crystal; symmetry; theory; remark; result; experiment
tetragonal FeO6RhSr2; No. 87; r2SCAN meta-GGA; the magnetic order is undecided; "maximum magnetic moment on an individual atom 3.69 μB; μ_0M_s 0.66 T; magnitude of the spin polarisation of the Fermi-level density of states 45 %; E(lowest non-FM order) − E(FM) 2 meV per magnetic atom"; -
Fe3CuSb12; R-3; r2SCAN meta-GGA; the magnetic order is undecided; "maximum magnetic moment on an individual atom 1.63 μB; μ_0M_s 0.03 T; magnitude of the spin polarisation of the Fermi-level density of states 47 %; E(lowest non-FM order) − E(FM) 2 meV per magnetic atom"; -
Sr2VMoO6; Fmm2; r2SCAN+U; -; "maximum magnetic moment on an individual atom 1.34 μB; μ_0M_s 0.00 T; E(lowest non-FM order) − E(FM) -55 meV per magnetic atom"; -
perovskite MnVO3; Pnma; r2SCAN meta-GGA; -; "maximum magnetic moment on an individual atom 3.90 μB; μ_0M_s 0.00 T; E(lowest non-FM order) − E(FM) -1.1 meV per magnetic atom"; -
Cr2Th3P2O4; I4/mmm; r2SCAN meta-GGA; -; "maximum magnetic moment on an individual atom 3.12 μB; μ_0M_s 0.00 T; magnitude of the spin polarisation of the Fermi-level density of states 0.0 %; E(lowest non-FM order) − E(FM) -412 meV per magnetic atom"; -
orthorhombic F4Fe2O; No. 38; r2SCAN+U; -; "maximum magnetic moment on an individual atom 3.98 μB; μ_0M_s 0.00 T; E(lowest non-FM order) − E(FM) -176 meV per magnetic atom"; -
tetragonal As2FeKMn; No. 131; r2SCAN meta-GGA; -; "maximum magnetic moment on an individual atom 3.59 μB; μ_0M_s 0.00 T; magnitude of the spin polarisation of the Fermi-level density of states 0.0 %; E(lowest non-FM order) − E(FM) -377 meV per magnetic atom"; -
cubic CoFeP; No. 216; r2SCAN meta-GGA; -; "maximum magnetic moment on an individual atom 3.00 μB; μ_0M_s 1.23 T; magnitude of the spin polarisation of the Fermi-level density of states 100 %; E(lowest non-FM order) − E(FM) 126 meV per magnetic atom"; -
tetragonal manganese ditelluride; No. 141; r2SCAN meta-GGA; -; "maximum magnetic moment on an individual atom 3.88 μB; μ_0M_s 0.46 T; magnitude of the spin polarisation of the Fermi-level density of states 30 %; E(lowest non-FM order) − E(FM) 16 meV per magnetic atom"; MnTe2 (Pa-3): ordered moment 4.28 μB (for Mn, at 4 K)
monoclinic Br5FK2V2; No. 4; r2SCAN meta-GGA; -; "maximum magnetic moment on an individual atom 2.18 μB; μ_0M_s 0.00 T; E(lowest non-FM order) − E(FM) -102 meV per magnetic atom"; -
cubic cobalt chloride; No. 205; DFT (PBE); -; "maximum magnetic moment on an individual atom 2.42 μB; μ_0M_s 0.00 T; E(lowest non-FM order) − E(FM) -38 meV per magnetic atom"; CoCl2 (rhombohedral, R-3m): ordered moment 3.1 μB (for Co, neutron diffraction)
tetragonal Ba2Co4La2O11; No. 123; r2SCAN meta-GGA; the magnetic order is undecided; "maximum magnetic moment on an individual atom 2.76 μB; μ_0M_s 0.19 T; magnitude of the spin polarisation of the Fermi-level density of states 75 %; E(lowest non-FM order) − E(FM) -91 meV per magnetic atom"; -